Computed values

1. ZrO2 (P42/nmc), (100) surface, 9.1 Å film: DFT (PBE) electron affinity 2.2 eV [measured: ZrO2 (phase not stated): electron affinity 2.4 eV]
2. CaGeSi (R3m), (11-20) surface, 7.8 Å film: r2SCAN meta-GGA work function 3.2 eV
3. GeSi15 (Amm2), B substituting for Si (site 4 of 8), 1 in 30: DFT (PBE) (remark: doubtful: it includes the strain energy of another functional's geometry) substitution energy 0.8 eV
4. 4H-SiC (P6_3mc), (10-10) face, 10.7 Å film, hydrogen-capped: PET-MAD-S 1.6 (machine-learned potential) surface energy relative to the bulk and H2 molecules 0.080 J/m²
5. CoCdAs (P4/nmm): DFT (PBEsol) bulk modulus 108 GPa
6. monoclinic ordered Si0.5Ge0.5 (Pm), neutral interstitial O atom (O_i), 32-atom cell, Ge-rich: DFT (PBE) defect formation energy -1.9 eV
7. monoclinic ordered Sn0.5Si0.5O2 (C2): SevenNet-l3i5 (machine-learned potential) volume 19 Å³ per atom
8. rhombohedral ordered Sc0.5Ga0.5N (R-3m), substitutional Pb impurity at the Ga site (PbGa), 1 in 7: DFT (PBE) lattice constant a 3.191 Å, lattice constant c 15.21 Å, mean distance from the doped site to its 6 nearest neighbours 2.375 Å, change in volume per atom 4.969 %
9. C54 TiSi2 (Fddd), (010) face, 8.3 Å film: DFT (PBEsol) density of states within about 0.2 eV of the Fermi level 0.545 states/eV per atom
10. hexagonal-diamond Ge (P6_3/mmc): SevenNet-0 (machine-learned potential) volume 24 Å³ per atom [measured: Ge (Fd-3m): volume 22.64 Å³/atom (298 K, diffraction)]
11. CuGaS2 (P3m1): DFT-LDA (remark: doubtful: it includes the strain energy of another functional's geometry) energy of formation -0.6 eV per atom
12. Hf2Ta3NbN6 (P-6m2), W substituting for Nb, 1 in 4: DFT (PBEsol) substitution energy 2.1 eV
13. zinc-blende ZnS (F-43m), substitutional Br impurity at the S site (BrS), 3.7% Br: DFT (PBEsol) lattice constant a 5.390 Å, mean distance from the doped site to its 4 nearest neighbours 2.611 Å, change in volume per atom 1.975 %
14. trigonal ordered Hg0.25Mg0.75S0.75Se0.25 (P3m1), (11-20) face, 8.3 Å film: PET-OMAD-S (machine-learned potential) surface energy 0.4 J/m²
15. AgCoAl (I4mm), (100) surface, 7.2 Å film: RPBE work function 3.9 eV
16. rhombohedral ordered InP0.2As0.8 (R3m), (11-20) face, 4.3 Å film: DFT (PBE) mean distance to the nearest neighbour 2.593 Å, distance between the film's outermost nuclei 2.792 Å, shortest distance between two atoms 2.514 Å
17. Ta3Sb (Pm-3n): DFT (PBE) density of states within about 0.4 eV of the Fermi level 0.470 states/eV per atom
18. rhombohedral NiCO3 (R-3c), substitutional Li impurity at the Ni site (LiNi), 1 in 8: DFT (PBE) lattice constant a 4.623 Å, lattice constant c 14.91 Å, mean distance from the doped site to its 6 nearest neighbours 2.162 Å, change in volume per atom -0.334 %
19. Ti3NbN4 (P4/mmm), neutral C interstitial, 32-atom cell, from the pure elements: DFT (PBEsol) (remark: doubtful: it includes the strain energy of another functional's geometry) defect formation energy 5.0 eV
20. tetragonal HfZr2N3 (hafnium zirconium nitride) (I4/mmm), (110) face, 9.1 Å film: DFT (PBEsol) density of states within about 0.2 eV of the Fermi level 0.381 states/eV per atom
21. VS2 (vanadium sulfide), isolated sheet: DFT (PBEsol) lattice constant a 3.121 Å, mean distance to the nearest neighbour 2.332 Å, height between the outermost atoms 2.962 Å, mean distance from V to its 6 nearest neighbours 2.332 Å
22. monoclinic LuNbO4 (lutetium niobium oxide) (P2/c): DFT (PBEsol) hole mass (harmonic mean over directions) 1.666 m_e
23. monoclinic ordered Mg0.25Cd0.5Zn0.25S (Cm), (010) face, 4.0 Å film: DFT (PBEsol) mean distance to the nearest neighbour 2.331 Å, distance between the film's outermost nuclei 2.892 Å, shortest distance between two atoms 2.242 Å
24. SrSnP, (100) film, about 9 Å thick (on the ordered crystal's own axes), with Bi for the outermost Sn: DFT (PBE) (remark: doubtful) density of states within about 0.2 eV of the Fermi level 0.370 states/eV per atom